As measured, La (Fm-3m) at ambient pressure has a volume of 37.30 Å³/atom (diffraction). TM gives bcc La (at a pressure of 2 GPa) an average volume per atom of 34.3 Å3/atom.
PET-OMat-S (machine-learned potential) gives SrCo6As2 [P4/mmm] an average volume per atom of 15.0 Å3/atom.
HSE06 gives SrMg2Hg6 [Immm] (under biaxial strain of +3.6% in the (001) plane) an average volume per atom of 26.4 Å3/atom.
r²SCAN gives WHfSi3C5 [P3m1] an average volume per atom of 11.9 Å3/atom.
PBEsol predicts that BaSr2MgAs2O [I4mm] has an average volume per atom of 26.0 Å3/atom.
PET-OMat-S (machine-learned potential) gives SrWPO2 [P4/mmm] (at 4 GPa) an average volume per atom of 16.3 Å3/atom.
GFN1-xTB (tight binding) predicts that HfPd7 [Fm-3m] has an average volume per atom of 16.8 Å3/atom.
In the lab, unstrained Ag15P4S16Cl3 (I-43d) shows a volume of 21.49 Å³/atom (diffraction). r2SCAN+D3(BJ) gives Ag15P4S16Cl3 [I-43d] (-3% biaxial strain in the (110) plane) (remark: doubtful: the cells may differ in a second way, such as a distortion that only some of them made, so their differences needn't come from the stated change) an average volume per atom of 20.8 Å3/atom.
HSE06 predicts that CdPb2ZnO4 [Imm2] (at a pressure of 2.5 GPa) has an average volume per atom of 17.6 Å3/atom.
PBEsol predicts that HgVC4N4S4 [I-4] has an average volume per atom of 23.8 Å3/atom.
PET-OMat-S (machine-learned potential) predicts that Ba4SbTe2I [Cmme] has an average volume per atom of 45.2 Å3/atom.
LDA predicts that CoNi4Pd3 [Cmmm] has an average volume per atom of 11.7 Å3/atom.
r2SCAN+D3(BJ) gives TiPtS4 [P2/m] an average volume per atom of 19.1 Å3/atom.
Experimentally, BF2 (P21/c) has a volume of 14.07 Å³/atom (diffraction). r2SCAN+rVV10 predicts that BF2 [P42/mnm] (remark: doubtful: two programs disagree under rev-vdW-DF2) has an average volume per atom of 11.1 Å3/atom.
HSE06 gives La2RhCuB2N2 [P-4m2] an average volume per atom of 13.7 Å3/atom.
r2SCAN+rVV10 gives HfPtSe3Te [Cm] (at a pressure of 1.5 GPa) an average volume per atom of 24.2 Å3/atom.